PBE run on Pb2SeTe (space group P4/mmm), +0.75% uniaxial strain along [110] finished: a = 4.548 Å, unit-cell parameter c = 6.404 Å, density = 7.785 g/cm^3, mean nearest-neighbour (NN) spacing = 3.202 Å, distance from selenium to the closest atom in its first coordination shell = 3.202 Å, longest center-to-vertex distance in the Se coordination polyhedron = 3.229 Å
PBE run on LaY2ScO6 (space group R3), +2% uniaxial strain along [11-20] finished: strain energy Es = 3.165 meV atom⁻¹, uniaxial stress (+ tensile, − compressive) = 3.629 GPa
PBE run on RuWCN (space group Pmn2_1) (remark: doubtful: it includes the strain energy of another functional's geometry) finished: formation energy = 0.12 eV atom⁻¹
EAM (force field) run on CoPtCu6 (space group P-6m2), -1.5% biaxial strain in the (0001) plane finished: volume per atom = 11.4 Å³/atom
PBEsol run on Ni2PtPd (space group Pmmm) finished: density of states N(E) averaged over approximately EF ± 0.2 eV = 1.497 states/eV per atom, average vF = 2.575 10⁵ m/s, spin polarization near EF = -60.45 %, largest on-site spin moment = 0.774 Bohr magnetons
rev-vdW-DF2 run on MoSe2, ultrathin sheet finished: E_vac − E_CBM = 3.94 eV
PET-OMat-S (machine-learned potential) run on Ta2Al3 (space group P4/m) finished: incompressibility = 141 GPa
PBEsol run on GaAl5P3As3 (space group P3m1), +2% biaxial strain parallel to (0001) finished: volume per atom = 22.2 Å³/atom
r2SCAN run on half-Heusler CoMnSb (space group F-43m) (remark: doubtful) finished: magnetic moment per atom = 1.04 μB/atom; vs measured: saturation moment per atom 1.33 μB (C1b)
PBE+D3(BJ) run on Ga2SeS (space group P3m1), uniaxially strained by +1% along [1-100] finished: volume per atom = 23.2 Å³/atom
PBE+U run on Eu2Ir3Ga9 (space group Cmcm) finished: formation energy = -0.56 eV atom⁻¹
SevenNet-l3i5 (machine-learned potential) run on pyrochlore Cd2Ta2O7, +3% biaxial strain parallel to (110) finished: volume per atom = 13.7 Å³/atom; vs measured: unstrained Cd2Ta2O7 (Fd-3m): volume 12.71 Å³/atom (diffraction)